Calculated properties

compound  space group  system  theory  remark  mean atomic volume [Å^3/atom]  experiment
HfO2  #164  -  rev-vdW-DF2  -  13.7  HfO2 (P21/c): volume 11.53 Å³/atom (diffraction)
Ta5NbC3  Cm  -2% biaxial strain in the (100) plane  DFT-r2SCAN  -  13.5  -
MgSnO2  #6  -  PET-MAD-S 1.6+D3(BJ) (machine-learned potential)  -  17.2  -
Ga2NP  #156  -1% biaxial strain in the (0001) plane  MACE-MPA-0 (machine-learned potential)  -  15.9  -
1T-SnSe2  -  -1% biaxial strain in the (0001) plane  PBE+D3(BJ)  -  25.2  unstrained SnSe2 (P-3m1): volume 25.74 Å³/atom (diffraction)
SiC  Cm  -  Tersoff (force field)  doubtful: it relaxed to a cell whose proportions differ from the given one's by over 8%  10.6  SiC (R3m): volume 10.35 Å³/atom (diffraction)
ordered Ta0.75Nb0.25C  #12  +3% biaxial strain in the (001) plane  PET-OMAD-S (machine-learned potential)  -  11.4  -
SnO2  #180  -  CHGNet 0.3.0 (machine-learned potential)  doubtful: it relaxed to a cell whose proportions differ from the given one's by over 8%  23.0  SnO2 (P42/mnm): volume 11.91 Å³/atom (diffraction)
ordered InP0.5As0.5  #115  -  DFT-PBE  -  28.0  -
Ba3Ti2SnO9  #65  +2.4% uniaxial strain along [100]  rigid-ion Morse (force field)  -  13.4  -
Al4SbPS3  #187  at 4 GPa  r2SCAN+D4  -  19.5  -
Hf2Pd  #139  -  r2SCAN+rVV10  -  19.0  volume 19.48 Å³/atom (diffraction)
CaMgRb2F6  #225  -  PET-OMat-S (machine-learned potential)  -  16.0  -
ordered Sb2Se0.5Te2.5  #8  at 4 GPa  PBEsol+D3  -  27.8  -
rock-salt ZrN  -  -  DFT-r2SCAN  -  12.1  volume 11.99 Å³/atom (diffraction)
trigonal Se  #154  -  rVV10  -  26.7  volume 27.10 Å³/atom (diffraction)